First-principles data

hexagonal ordered NbS0.5Se1.5 in P-6m2, H_i^{0}, supercell size: 36 atoms by DFT (r2SCAN) (remark: doubtful) → DOS within ~0.4 eV of E_F 0.614 states/eV per atom
Hf4ZrTi2IrSi8 in Pm by DFT (r2SCAN) → length of lattice vector a 6.636 Å, b-axis lattice constant 3.779 Å, c-axis length 10.22 Å
Ti2TaNbSi8 in C222 by DFT (PBEsol) → ΔE_f -0.65 eV/atom
antimony, (10-11) surface slab, ~11 Å thick, outermost Sb replaced by Bi by hybrid DFT (HSE06) (remark: doubtful: a label or description may not fit the structure that was computed) → calculated band-gap energy 0.00 eV
hexagonal NbMoN2 in P-6m2, W_Nb, sublattice concentration 1/8 by PET-OMAD-S (machine-learned potential) → energy of substitution 1.77 eV
indium(III) antimonide, (110) face, film thickness 13.8 Å by DFT (r2SCAN) → ionization potential 4.73 eV [experiment: ionisation energy = 4.77 eV (single crystal, (110) face, photoelectric threshold)]
trigonal HfTiVN3 in P-3m1 by DFT (r2SCAN) → DOS within ~0.4 eV of E_F 0.521 states/eV per atom
tetragonal Fe3Co2Ni in P4/mmm by SevenNet-l3i5 (machine-learned potential) → Hill-averaged shear modulus G_H 88.41 GPa, Young's modulus E in the Hill approximation 230.6 GPa, elastic stiffness constant C11 247.8 GPa, elastic stiffness constant C12 141.1 GPa, elastic stiffness constant C13 182.6 GPa, elastic stiffness constant C33 287.0 GPa
δ-TiH2 in Fm-3m, N substituting for H, 1 in 16 by DFT (PBE) → DOS within ~0.4 eV of E_F 0.405 states/eV per atom
monoclinic ordered Hf0.5Zr0.25Ti0.25N in P2/m by DFT (PBE) → length of lattice vector a 5.509 Å, b-axis lattice constant 3.176 Å, c-axis length 5.510 Å
orthorhombic IrPtSi2 in Pmn21, (100) face, film thickness 3.5 Å by DFT (LDA) → workfunction 4.84 eV
rock-salt niobium(IV) carbide in Fm-3m, (001) face, film thickness 17.9 Å by RPBE → DOS within ~0.2 eV of E_F 0.390 states/eV per atom
tetragonal PtCuAl4 in P4/mmm, (101) face, film thickness 13.4 Å by DFT (PBEsol) → surface energy per unit area 1.35 J/m2
orthorhombic Ge2N2O in Cmc21 by SCAN → calculated band-gap energy 3.31 eV
Ge3Si3N8 in P-6, neutral Si-on-N antisite (next to 3 Si), 28-atom cell, from the pure elements by DFT (r2SCAN) → ΔE_f 8.02 eV
WMoN2 in P3m1, (11-20) surface, 8.7 Å film by DFT (PBEsol) → surface energy per unit area 1.54 J/m2
TiNb2Al9 in C2/m, neutral Nb vacancy, 36-atom cell, from the pure elements by AM05 (remark: doubtful: it includes the strain energy of another functional's geometry) → ΔE_f 2.81 eV
hcp cadmium metal, (0001) face, film thickness 7.9 Å by DFT (r2SCAN) (remark: doubtful: it includes the strain energy of another functional's geometry) → surface energy per unit area 0.26 J/m2 [experiment: Cd (phase not stated): mean surface energy = 0.67 J/m² (573 K)]
rhombohedral ordered Zn0.5Cd0.5TiO3 in R3 by SevenNet-0 (machine-learned potential) → bulk modulus B 153 GPa
trigonal CaCd2As2 in P-3m1 by DFT (PBEsol) → length of lattice vector a 4.370 Å, c-axis length 7.082 Å, theoretical density 5.879 g/cc, average distance from each atom to its closest neighbor 2.756 Å, separation of the closest pair of atoms 2.690 Å [experiment: a = 4.391, c = 7.184 Å (CaAl2Si2 type, X-ray diffraction), density = 5.74 g/cm³ (CaAl2Si2 type, X-ray density, X-ray diffraction)]
rhombohedral ordered Mg0.4Zn0.6O in R3m by rigid-ion Morse (force field) → bulk modulus B 138 GPa
bcc iron in Im-3m, (110) face, film thickness 6.0 Å by DFT (PBE) → workfunction 4.88 eV [experiment: work function = 5.12 eV ((110) face)]
beta-tin(IV) nitride, (0001) face, film thickness 3.4 Å by hybrid DFT (HSE06) → CBM depth below vacuum 4.53 eV
rock-salt CaS in Fm-3m, (001) surface, 11.3 Å film by hybrid DFT (HSE06) → calculated minimum direct band gap 3.508 eV [experiment: bulk CaS (Fm-3m): smallest direct gap = 5.3 eV]